DFT results

* PbSi4C3Ge2 in I-4m2: SCAN average DOS within approximately ±0.2 eV of the Fermi level 0.092 states/eV per atom
* Pb2ZrSnO6 in I4mm: DFT-PBE (remark: doubtful) harmonic average of the effective mass of holes over crystal directions 0.724 m_e
* Pt$_{3}$Fe in Pm$\bar{3}$m, on the lattice of Ni3Fe: MS2 total magnetic moment per atom 0.93 μB per atom [lab value: unstrained Pt3Fe (disordered, Fm-3m): saturation moment per atom 1 μB (disordered by plastic deformation, 24.9 at.% Fe)]
* Co$_{3}$Au$_{3}$Sn$_{2}$ in Amm2: DFT-PBEsol average DOS within approximately ±0.2 eV of the Fermi level 1.175 states/eV per atom, spin polarisation in the vicinity of the Fermi level -64.62 %, largest atomic spin magnetic moment 1.553 Bohr magnetons
* TaReS2Se2 in P3m1: PBE+D3(BJ) volume per atom 19.1 Å³/atom
* ReO3 in P6322, +1.5% biaxial strain in the (0001) plane: MACE-MPA-0 (machine-learned potential) volume per atom 12.2 Å³/atom [lab value: unstrained ReO3 (Pm-3m): volume 13.02 Å³/atom (diffraction)]
* Co3PdFe3 in R3: PET-OMat-S (machine-learned potential) elastic tensor component C$_{44}$ 38.47 GPa
* RbGeBr$_{3}$ in Pm$\bar{3}$m, on the lattice of RbSnBr3: DFT-PBE Poisson's ratio (Voigt–Reuss–Hill average) 0.206, longitudinal acoustic velocity (polycrystalline average) 2.463 km s⁻¹, polycrystalline shear wave velocity 1.500 km s⁻¹, Debye temperature from elastic constants 143.4 K